Calculated properties

rev-vdW-DF2 predicts that ordered W0.25Mo0.75Se1.5Te0.5 (No. 156) (uniaxial [1-100] strain of -2%) (remark: doubtful) has a conduction-band effective mass of 0.54 m₀.
PBEsol gives a two-dimensional structure of Bi2SeTe2 a calculated electronic band gap of 1.01 eV.
PBEsol gives copper antimony disulfide (No. 160) a cell volume per atom of 21.3 Å^3/atom. Experiment gives CuSbS2 (Pnma) a volume of 20.69 Å³/atom (diffraction).
PBEsol gives Co2NiSi6 (No. 164) (ε_biax = -1.5% in the (0001) plane, all other strains zero) a mean distance to the closest neighbouring atom of 2.266 Å, a smallest first-neighbour distance of silicon of 2.251 Å and a distance from silicon to the furthest atom in its first coordination sphere of 2.642 Å.
PBEsol predicts that CsNbF6 (R-3) (-1.5% uniaxial strain along [0001]) has a c-axis lattice parameter of 8.012 Å, a mass density of 3.816 g cm⁻³, a mean distance to the closest neighbouring atom of 2.057 Å, a smallest first-neighbour distance of niobium of 1.905 Å and a distance from niobium to the furthest atom in its first coordination sphere of 1.905 Å. In experiments on unstrained CsNbF6 (R-3), a = 7.866, c = 8.162 Å (diffraction).
PBEsol predicts that Si2GeN4 (No. 11) (under biaxial strain of -2.4% in the (100) plane) (remark: doubtful) has a directional harmonic mean hole mass ⟨1/mh*⟩⁻¹ of 1.411 m₀.
PBEsol gives Hg3PO4Cl (P213) a lattice constant a of 8.341 Å, a mass density of 8.382 g cm⁻³ and a mean distance to the closest neighbouring atom of 1.916 Å. In the lab, it shows a = 8.291 Å (X-ray diffraction).
MS2 gives ZrNbCN (No. 160) a calculated electronic band gap of 0.00 eV.
PBE predicts that lutetium tantalate (No. 115) has an E_f of -3.03 eV atom⁻¹.
PBEsol predicts that ZrPtGe (P4/nmm) has a mass density of 9.670 g cm⁻³ and a mean distance to the closest neighbouring atom of 2.709 Å.
GW (G₀W₀@PBE) gives tetragonal zinc fluoride (uniaxial [001] strain of -1.5%) a calculated electronic band gap of 6.92 eV. In the lab, unstrained ZnF2 (P42/mnm) shows a band gap of 7.0 eV.
PET-MAD-S 1.6 (machine-learned potential) predicts that RuCu3Al8 (No. 21) (under biaxial strain of +1% in the (010) plane) has a cell volume per atom of 15.0 Å^3/atom.
PBEsol predicts that a two-dimensional structure of Sb6SSe4Te4 has a conduction-band effective mass of 0.11 m₀.
PBE predicts that Li6SbBi (No. 187) has a calculated smallest valence-to-conduction band gap at the same k-point of 1.246 eV.
PBEsol predicts that MnFeCo2Ni4 (Pmm2) (+0.75% biaxial strain in the (001) plane) has a magnetization M of 1.31 Bohr magnetons per atom.
TPSS predicts that In7P (No. 187) has a cell volume per atom of 25.0 Å^3/atom.
PBEsol+D3(BJ) predicts that alpha-germanium nitride (under biaxial strain of +1% in the (0001) plane) has a calculated smallest valence-to-conduction band gap at the same k-point of 2.306 eV.
PBE+D3(BJ) predicts that trigonal Se (P3221) (+1% biaxial strain in the (0001) plane) has a lattice constant a of 4.103 Å, a c-axis lattice parameter of 5.106 Å, a mass density of 5.286 g cm⁻³, a mean distance to the closest neighbouring atom of 2.439 Å, a smallest first-neighbour distance of selenium of 2.439 Å and a distance from selenium to the furthest atom in its first coordination sphere of 2.439 Å. As measured, unstrained Se (P3121) has a = 4.364 Å (300 K). As measured, unstrained Se (hexagonal-rhombohedral, gray, P3121) has a density of 4.8 g/cm³.
PET-OMat-S (machine-learned potential) gives ScNbCo2Sb2 (No. 160) a cell volume per atom of 18.2 Å^3/atom.
GFN1-xTB (tight binding) gives W3MoSe8 (Imm2) (-4.5% biaxial strain in the (010) plane, other dimensions held) (remark: doubtful) a directional harmonic mean hole mass ⟨1/mh*⟩⁻¹ of 0.739 m₀.
SevenNet-0 (machine-learned potential) gives ordered Mo0.5W0.5O3 (No. 99) (ε_biax = -2.4% in the (001) plane, all other strains zero) an E_strain of 26.95 meV atom⁻¹ and a mean in-plane normal stress in the tension-positive convention of -12.83 GPa.
HSE03 gives ordered In0.25Al0.75N (No. 8) a calculated smallest valence-to-conduction band gap at the same k-point of 3.276 eV.
PBE gives TlNaTiF6 (No. 216) (remark: doubtful) a directional harmonic mean hole mass ⟨1/mh*⟩⁻¹ of 1.981 m₀.
PBE gives TiWCo4 (No. 216) (ε_biax = +2.25% in the (111) plane, all other strains zero) a mean distance to the closest neighbouring atom of 2.484 Å, a smallest first-neighbour distance of titanium of 2.762 Å and a distance from titanium to the furthest atom in its first coordination sphere of 2.911 Å.
r²SCAN+rVV10 predicts that AsPSe3 (No. 12) (remark: without LO-TO splitting) has a highest Γ-point phonon frequency of 353 cm⁻¹.
SevenNet-0 (machine-learned potential) gives ordered Hf0.5Ti0.5O2 (No. 166) an E_f of -3.18 eV atom⁻¹. Experiment gives HfTiO4 (orthorhombic alpha-PbO2 type, disordered, Pbcn) a formation enthalpy of -2034 kJ/mol, or -3.513 eV/atom (powder, 298 K, oxide-melt solution calorimetry with tabulated oxide enthalpies).
PBEsol predicts that ordered AgLiTa1.5Nb0.5O6 (No. 146) (ε_biax = +1.6% in the (0001) plane, all other strains zero) has a mean distance to the closest neighbouring atom of 1.998 Å, a smallest first-neighbour distance of lithium of 2.202 Å and a distance from lithium to the furthest atom in its first coordination sphere of 2.310 Å.
PET-OMAD-S (machine-learned potential) predicts that ordered Ba0.5Sr0.5HfO3 (No. 121) (under biaxial strain of -2% in the (110) plane) has an E_strain of 13.48 meV atom⁻¹ and a mean in-plane normal stress in the tension-positive convention of -8.056 GPa.
PET-OMat-S (machine-learned potential) predicts that Ti3NbCo8 (P-4m2) (+2% uniaxial strain along [110], other dimensions held) has an E_strain of 4.293 meV atom⁻¹ and a σ_uniaxial (tensile > 0) of 5.415 GPa.
PBEsol predicts that ordered AlP0.5As0.5 (No. 160) (under biaxial strain of +2% in the (0001) plane) has a lattice constant a of 4.020 Å, a c-axis lattice parameter of 19.11 Å, a mass density of 2.977 g cm⁻³, a mean distance to the closest neighbouring atom of 2.409 Å, a smallest first-neighbour distance of aluminum of 2.373 Å and a distance from aluminum to the furthest atom in its first coordination sphere of 2.462 Å.
PBE gives Ba3Ti2SnO9 (No. 123) (at a pressure of 12 GPa) a (V − V0)/V0 of -6.479 %.
LDA gives NbRu2Ti (No. 225) an average vF of 3.224 10⁵ m/s.